Computed values

LaMg5Ir2 (space group Immm) was studied in r²SCAN, where its rigidity modulus equals 33 GPa and its Young modulus equals 85 GPa.
GaAlTe2 (space group P-6m2) was studied in DD-r2SCANH with spin-orbit coupling, where its computed band-gap energy equals 1.62 eV.
Within r²SCAN, the orthorhombic CuCdGaS₃(110) surface (space group C222₁) is found to have a surface energy of 0.51 J m⁻².
Within r2SCAN with spin-orbit coupling, alpha-Bi₂O₂(SeO₃) is found to have a r²SCAN-calculated overall uniaxial share of spin polarisation at the conduction band edge of 63 % and a valley splitting at the valence band maximum (r2SCAN) of 0.000 meV.
rhombohedral HfTiCN (space group R3m) was studied in r2SCAN+rVV10, where its mean atomic volume equals 10.9 Å³ per atom.
Within r²SCAN, tetragonal Ag₂MgGeTe₄ (space group I4̄2m) is found to have a rigidity modulus of 14 GPa and a Young modulus of 37 GPa.
Within vdW-DF3-opt2, hexagonal niobium diselenide (NbSe₂) (space group P6₃mc) is found to have a net spin moment of 0.00 μB/atom.
Within r2SCAN+rVV10, Li2CdGeO4 (space group Pmn21) is found to have a mean atomic volume of 11.4 Å³ per atom. In the lab, Li2CdGeO4 (Pmn21) shows a volume of 11.65 Å³/atom (diffraction).
Within r²SCAN, trigonal SrAl₂H₂ (space group P3̄m1) is found to have an enthalpy of formation of -0.37 eV atom⁻¹.
Within r2SCAN's bands fitted to HSE06's (with spin-orbit coupling), CdAlAsSe (space group R3m) (temperature: 300, bands: hse06, carriers: electrons, doping: 19) is found to have an energy gap Eg of the band structure used, at the HSE06+SOC level of 2.04 eV.
BeZnSi2P4 (space group I-4) was studied in r2SCAN's bands fitted to HSE06's (with spin-orbit coupling), where its energy gap Eg of the band structure used, at the HSE06+SOC level equals 1.95 eV.
stannite Cu₂FeSnTe₄ was studied in HSE, where its computed band-gap energy equals 0.54 eV.